First-principles data

MS0 run on Al3GaSb2Bi2 (space group Fmm2) (remark: doubtful) finished: mean electron effective mass = 0.10 electron masses
DFT (PBEsol) run on α-SnS, (010) biaxial strain, ε = -2.4% (remark: doubtful: it relaxed to a cell whose proportions differ from the given one's by over 8%) finished: volume = 22.7 Å³ per atom [measured: unstrained SnS (Pnma): volume = 24.31 Å³/atom (diffraction)]
HSE06 hybrid DFT run on Zn6PdCa (space group P4/mmm, no. 123) finished: elastic constant C33 = 73.17 GPa, elastic constant C44 = 6.49 GPa, Poisson's ratio (Hill average) = 0.445, longitudinal speed of sound in a polycrystal = 3.407 km/s, transverse speed of sound in a polycrystal = 1.075 km/s, elastic Debye temperature = 136.9 K
HSE12+SOC run on In4NAs3 (space group Amm2) finished: density of states within about 0.2 eV of the Fermi level = 0.056 states/eV per atom
r2SCAN meta-GGA run on CsK2InCl6 (space group R3), -2% biaxial strain in the (0001) plane finished: strain normal to the (0001) plane = 2.713 %
r2SCAN meta-GGA run on zinc-blende BeSe, (110) biaxial strain, ε = -1.6% finished: volume = 16.8 Å³ per atom
HISS run on BiTlSe2 (space group R3m, no. 160) finished: volume = 30.1 Å³ per atom
r2SCAN meta-GGA run on SiSe2 (space group I-42d, no. 122) finished: highest zone-centre vibration of the computed cell = 448.5 cm⁻¹
r2SCAN+rVV10 run on Zr3S2Se4 (space group R3), -1% uniaxial strain along [0001] finished: calculated smallest direct gap = 1.403 eV
DFT-LDA run on ZnPdScMg (space group Imm2, no. 44) finished: density of states within about 0.4 eV of the Fermi level = 0.602 states/eV per atom
MACE-MPA-0 (machine-learned potential) run on Cu3AsO2Se2 (space group C2, no. 5) (remark: without LO-TO splitting) finished: highest zone-center phonon frequency = 634 cm⁻¹
DFT (PBEsol) run on Al4Co3Pt (space group P4/mmm, no. 123) finished: elastic constant C33 = 267.9 GPa, elastic constant C44 = 122.8 GPa, Poisson's ratio (Hill average) = 0.267, longitudinal speed of sound in a polycrystal = 6.420 km/s, transverse speed of sound in a polycrystal = 3.618 km/s, elastic Debye temperature = 523.1 K
MACE-MPA-0 (machine-learned potential) run on ZnFeMn2 (space group P4/mmm, no. 123) finished: formation energy = 0.10 eV per atom
EAM (force field) run on WPt2 (space group Immm), at 12 GPa finished: volume = 15.2 Å³ per atom
AM05 run on WVNbTi (space group F-43m, no. 216), at 6 GPa (remark: without LO-TO splitting) finished: highest zone-center phonon frequency = 261 cm⁻¹
r2SCAN meta-GGA run on Ir4Sb4TeSe3 (space group R3, no. 146) (remark: without LO-TO splitting) finished: highest zone-center phonon frequency = 230 cm⁻¹
r2SCAN meta-GGA run on AgLiZrHf (space group P4mm, no. 99) finished: volume = 19.9 Å³ per atom
r2SCAN meta-GGA run on BiYK2SeS3 (space group Pm, no. 6) finished: density = 4.176 g/cm³, mean distance to the nearest neighbour = 2.896 Å, lattice constant a = 7.179 Å, lattice constant b = 4.123 Å, lattice constant c = 7.777 Å, β of the conventional cell = 107.8 °
EAM (force field) run on AlTa2W (space group P42/mmc, no. 131) finished: volume = 17.9 Å³ per atom
HSE06 hybrid DFT run on ZrHfN2O (space group I4mm, no. 107), at 12 GPa finished: calculated band gap = 2.95 eV
PET-MAD-S 1.6 (machine-learned potential) run on Sn3Zn4GeN8 (space group P1, no. 1) finished: bulk modulus = 154 GPa
DFT (PBEsol) run on Bi2CoO6 (space group P-31m, no. 162) finished: volume = 12.3 Å³ per atom
DD-RSH-CAM run on MoSnY2O8 (space group I-4, no. 82) finished: calculated smallest direct gap = 5.437 eV
AK13 run on LuLi2O6I (space group R-3, no. 148), at 8 GPa finished: mean electronic relative permittivity = 3.316, long-wavelength refractive index (mean over directions) = 1.821, birefringence (extraordinary less ordinary index) = 0.025